Computed values

r2SCAN meta-GGA run on Mg2LaTaO6 [R-3], at 2.5 GPa finished: onset energy of strong light absorption (abs. coeff. 10/μm) = 4.997 eV, reflectance at 589 nm = 12.05 %, optical constant n at 589 nm = 2.063, imaginary part of the refractive index at 589 nm = 0.000, optical constant n at 193 nm = 2.177, imaginary part of the refractive index at 193 nm = 1.042
r2SCAN meta-GGA run on TiHfMn4 [#164] finished: calculated energy band gap = 0.00 eV
HSE06 hybrid DFT run on AlHf2NbO8 [I-4m2], -1.6% biaxial strain in the (001) plane finished: onset energy of strong light absorption (abs. coeff. 10/μm) = 5.626 eV, reflectance at 589 nm = 11.04 %, optical constant n at 589 nm = 1.995, imaginary part of the refractive index at 589 nm = 0.000, optical constant n at 193 nm = 2.464, imaginary part of the refractive index at 193 nm = 0.395
rVV10 run on CaH2Te2 [#164] finished: average electron effective mass = 0.50 m₀
r2SCAN meta-GGA run on VMoN2 [#187] finished: elastic stiffness coefficient c13 = 184.4 GPa, elastic stiffness coefficient c33 = 842.7 GPa, elastic stiffness coefficient c44 = 198.5 GPa, Poisson's ratio (Voigt–Reuss–Hill average) = 0.231, longitudinal sound velocity vl (polycrystalline) = 9.304 km s⁻¹, aggregate shear-wave velocity VS = 5.501 km s⁻¹
HSE06 hybrid DFT run on chalcopyrite AgGaTe2, +1% uniaxial strain along [110] finished: calculated energy band gap = 1.18 eV [experimental value: unstrained AgGaTe2 (I-42d): band gap = 1.36 eV]
SevenNet-0 (machine-learned potential) run on ScZr5 [#8] finished: E_form = -0.01 eV atom⁻¹
HSE06 hybrid DFT run on Co4InSn2Sb [#139] finished: E_form = 0.62 eV atom⁻¹
r2SCAN+SOC run on Ca2MgGeN [#123] finished: calculated energy band gap = 0.00 eV
r2SCAN+D3(BJ) run on W2ReS4Se2 [#8] finished: mean atomic volume = 18.7 Å3/atom
SCAN run on TaW3C2N2 [#8] finished: electronic DOS in a window of about ±0.2 eV centered on the Fermi energy = 0.206 states/eV per atom
AM05 run on zinc-blende SrO [#216] finished: E_form = -2.55 eV atom⁻¹ [experimental value: SrO (NaCl type, Fm-3m): formation enthalpy = -592 kJ/mol (298 K)]